First-principles data

| formula | space group | method | remark | result | experimental value |
|---|---|---|---|---|---|
| trigonal La2O3(01-11)/SrO(100) junction | - | r2SCAN+rVV10 | - | work of separation W_sep 0.833 J/m2; minimum interfacial distance 2.37 Å; interface dipole Δ 0.725 eV | - |
| cubic CdS(110)/Ca2SnO4(010) heterostructure | - | r2SCAN+rVV10 with HSE06 band edges | - | valence-band edge of the film above that of the substrate 1.61 eV; conduction-band edge of the film above that of the substrate -0.751 eV | - |
| β-MoB2 | R-3m | r2SCAN meta-GGA | - | volume per atom 9 Å³ per atom | MoB2 (P6/mmm): volume = 8.36 Å³/atom (diffraction) |
| SrO(100)/ScN(100) heterostructure | - | r2SCAN+rVV10 with HSE06 band edges | - | valence-band edge of the film above that of the substrate -1.68 eV; conduction-band edge of the film above that of the substrate 2.17 eV | - |
| α-trizinc diphosphide | - | an optimally tuned hybrid (PBE-based, with a spin-orbit correction) | - | theoretical E_g^dir − E_g (optimally tuned hybrid) 0.00 eV | - |
| TiC(100)/WB2(10-12) junction | - | r2SCAN+rVV10 | - | work of separation W_sep 2.76 J/m2; minimum interfacial distance 1.68 Å; work function difference (film minus the substrate) -0.171 eV | - |
| Fm-3m Ir(111) on R3m NiS(11-20), fit 2 | - | r2SCAN+rVV10 | - | minimum interfacial distance 2.25 Å | - |
| Pt(100)/GeSe(100) junction | - | r2SCAN+rVV10 | this method failed a lab check: work of separation | work of separation W_sep 2.09 J/m2 | - |
| Ga0.875In0.125As–Ga0.5In0.5P heterointerface on Ga0.5In0.5P(001) | - | HSE06 with spin–orbit coupling | - | conduction-band edge of the second layer above that of the first layer 0.328 eV; valence-band edge of the first layer above that of the second layer 0.525 eV; theoretical energy gap of the first layer 1.08 eV; theoretical energy gap of the second layer 1.94 eV | - |
| C49-TiSi2 contact to Ga2AsP(001) | - | r2SCAN with HSE06 band edges | this method failed a lab check: a barrier's change between two contacts on one III–V crystal; this method failed a lab check: a barrier's change between two nitrides or other such compounds on Si or Ge | n-SBH 1.23 eV; p-SBH 0.579 eV | - |
| In0.125Ga0.875As0.625Sb0.375/In0.25Al0.6875Ga0.0625As0.4375Sb0.5625 on InP(001) | - | HSE06 with spin–orbit coupling | - | conduction-band edge of the second layer above that of the first layer 0.638 eV; valence-band edge of the first layer above that of the second layer 0.127 eV; theoretical energy gap of the first layer 0.596 eV; theoretical energy gap of the second layer 1.36 eV | - |
| P42/mnm SnO2(101) on R-3 La4Ti3O12(0001) | - | r2SCAN+rVV10 | - | work of separation W_sep 1.37 J/m2; minimum interfacial distance 2.14 Å; interface dipole Δ 2.40 eV | - |
| Fm-3m LiCl(100) on P21/c TaON(100) | - | r2SCAN+rVV10 with HSE06 band edges | - | valence-band edge of the film above that of the substrate -1.23 eV; conduction-band edge of the film above that of the substrate 3.59 eV | - |
| CaF2(111)/SbI3(0001) junction | - | r2SCAN+rVV10 | - | work of separation W_sep 0.207 J/m2; minimum interfacial distance 3.21 Å; interface dipole Δ 0.0752 eV | - |
| Tl3Ga5O12 | Cm | r2SCAN+rVV10 | - | G 49 GPa; Young's modulus (Y) 132 GPa | - |
| RbLaO2(0001)/RbNdO2(0001) heterostructure, fit 2 | - | r2SCAN+rVV10 with HSE06 band edges | 4f levels left out | valence-band edge of the film above that of the substrate 0.165 eV; conduction-band edge of the film above that of the substrate 0.122 eV | - |